Calculations on a Hg_{Al} center in lanthanum aluminum oxide (space group I4/mcm) (substitution level 1/8) with GGA-PBEsol yield a lattice constant a of 5.417 Å, a lattice constant c of 7.762 Å, a mean distance from the doped site to its 6 nearest neighbours of 2.162 Å and a change in volume per atom of 5.240 %.
With GGA-PBE, we obtain for Ba2ZnN2 (space group I4/mmm) a lattice constant a of 4.200 Å, a lattice constant c of 12.96 Å, a density of 5.349 g/cm³, a mean distance to the nearest neighbour of 2.150 Å and a mean distance from Ba to its 5 nearest neighbours of 2.904 Å. Experiment gives Ba2ZnN2 (I4/mmm) a = 4.152, c = 13.055 Å (diffraction).
With GGA-PBEsol, we obtain for a Ga_{Si} center (6-fold site) in Ge2SiN4 (space group R3m) (substitution level 1/4) a lattice constant a of 5.751 Å, a lattice constant c of 14.03 Å, a mean distance from the doped site to its 6 nearest neighbours of 2.037 Å and a change in volume per atom of 1.986 %.
Calculations on Al2NP (space group P3m1) (ε_biaxial = -2%, strain plane (0001) in the ordered-cell basis) with GGA-PBEsol yield a lattice constant a of 3.390 Å and a lattice constant c of 5.820 Å.
With GGA-PBEsol, we obtain for cinnabar mercuric telluride (with +2.25% equibiaxial strain applied parallel to (0001)) a lattice constant a of 4.613 Å and a lattice constant c of 9.955 Å.
Calculations on ordered Ge0.5Si0.5O2 (space group C2221) with r²SCAN yield a lattice constant a of 7.034 Å, a lattice constant b of 7.046 Å and a lattice constant c of 6.939 Å.
With GGA-PBEsol, we obtain for ordered Zr0.25Ti0.75Si0.75Ge0.25 (space group Pm) (ε_biaxial = +2.4%, strain plane (001) in the ordered-cell basis) a lattice constant a of 5.215 Å, a lattice constant b of 3.731 Å and a lattice constant c of 7.042 Å.
With r2SCAN+D3(BJ), we obtain for S substituting for Te in HfZrSe3Te (space group P3m1) (1 in 4) a lattice constant a of 3.795 Å, a lattice constant c of 12.65 Å, a mean distance from the doped site to its 3 nearest neighbours of 2.535 Å and a change in volume per atom of -1.257 %.